[TPSS] Ta₂InScO₈ (P2, monoclinic): calculated minimum direct band gap = 3.916 eV
[HSE06+D3(BJ)] C4H8N10O8 (P-1), +0.8% biaxial strain in the (010) plane: calculated minimum direct band gap = 3.802 eV
[HSE06] lanthanum(III) fluoride (P6₃/mmc, hexagonal), +2% [0001] uniaxial strain: calculated minimum direct band gap = 9.629 eV, median photon energy of the optical transitions = 14.96 eV [lab value: unstrained LaF3 (P-3c1): band gap = 10.0 eV (approximate)]
[PBEsol] Nb₂Na₂Se₃S (P3m1, trigonal): calculated minimum direct band gap = 1.111 eV
[r2SCAN] Hf3ZrS3Se5 (Cm): calculated minimum direct band gap = 0.873 eV
[r²SCANh] alpha-Mg2V2O7 (P21/c), -1% uniaxial strain along [010]: calculated minimum direct band gap = 4.548 eV, E(ε) − E(0) = 0.539 meV per atom, uniaxial stress (+ tensile, − compressive) = -1.497 GPa
[LDA] LiKRbP (P6₃mc, hexagonal) (remark: doubtful: it relaxed to a cell whose proportions differ from the given one's by over 8%): calculated minimum direct band gap = 0.714 eV
[rev-vdW-DF2] C₁₈H₄F₄N₄S₄ (P-1, triclinic): calculated minimum direct band gap = 1.538 eV
[HSE06+D3(BJ)] H3CdSBr3 (P1), on the lattice of H3CdSI3: calculated minimum direct band gap = 3.879 eV
[vdW-DF-C09] Bi₃S₃O₂ (I4/mmm, tetragonal), at 4 GPa: calculated minimum direct band gap = 0.165 eV
[PBEsol0] Mg5Se4Te (R3m): calculated minimum direct band gap = 2.947 eV
[HSE06] Y2Si2S7 (C2/m): calculated minimum direct band gap = 2.976 eV
[LMBJ] NaSbSeTe (R3m, rhombohedral): calculated minimum direct band gap = 1.602 eV
[PBEsol] bismuth(III) fluoride (P6₃/mmc, hexagonal), at 7.5 GPa: calculated minimum direct band gap = 5.434 eV
[evGW0@r²SCAN] Rb2HgSe2 (C2/m): calculated minimum direct band gap = 3.463 eV
[LDA] InAl3P2As2 (Cmm2): calculated minimum direct band gap = 1.266 eV
[AM05] Li5HCl4 (I4/mmm), +1% uniaxial strain along [110]: calculated minimum direct band gap = 4.635 eV
[HISS+SOC] ZnCd₃S₂Te₂ (R3m, rhombohedral), biaxial ε∥ = +0.5%, (0001) plane: calculated minimum direct band gap = 0.992 eV
[r²SCAN+rVV10] C5H9I4Hg2NO2 (P1): calculated minimum direct band gap = 2.922 eV
[r2SCAN] Ag4SiGeS6 (Cm), at 8 GPa: calculated minimum direct band gap = 1.503 eV
[HSE12s] C4OS5 (Pc), at 8 GPa: calculated minimum direct band gap = 1.934 eV, hole eff. mass (directional harmonic avg.) = 1.113 mₑ
[evGW@r²SCAN] rorisite (CaFCl) (P4/nmm, tetragonal), biaxial ε∥ = -1.2%, (001) plane: calculated minimum direct band gap = 10.23 eV
[LDA] HgBrI (Cmc2₁, orthorhombic), at 4 GPa: calculated minimum direct band gap = 1.222 eV [lab value: HgBrI (alloy, Cmc21) at ambient pressure: band gap = 2.7 eV (approximate absorption edge from UV-vis diffuse reflectance)]
[HSE12] AlCdAsTe (R3m, rhombohedral), at the lattice parameters of CdAlSbTe: calculated minimum direct band gap = 0.858 eV
[mBJ] C₉H₈ClNO₃ (P-1, triclinic), at 3 GPa: calculated minimum direct band gap = 3.623 eV
[PBE0] elemental fluorine (Fmmm, orthorhombic): calculated minimum direct band gap = 6.598 eV
[HSEsol] Sb2S2Se (R-3m): calculated minimum direct band gap = 0.809 eV [lab value: Sb2S2Se (alloy, Pnma): band gap = 1.42 eV (film, optical transmission)]
[HSE06+D3] Sc₆SnTe₁₀ (R-3m, rhombohedral), biaxial ε∥ = -1.5%, (0001) plane: calculated minimum direct band gap = 1.391 eV, E(ε) − E(0) = 3.784 meV per atom, average of the two in-plane principal stresses (tension taken as positive) = -1.308 GPa
[LDA] SnGe₂SeTe₂ (I4/mmm, tetragonal) (remark: doubtful: the gap is so narrow that the bands may be crossed or inverted): calculated minimum direct band gap = 0.108 eV
[PBEsol] MgGa2SnN4 (Pmm2), -2.4% uniaxial strain along [010]: calculated minimum direct band gap = 0.505 eV
[HSE06+D3(BJ)] α-nitrogen (N), uniaxially strained by -3.6% along [110], zero transverse strain: calculated minimum direct band gap = 9.333 eV [lab value: N2 (Pa-3): optical gap = 8.5 eV (film, 6 K, VUV absorption)]
[LDA] hexagonal cadmium(II) telluride: calculated minimum direct band gap = 0.433 eV [lab value: CdTe (wurtzite, P63mc): band gap = 1.53 eV (nanostructure, micro-photoluminescence)]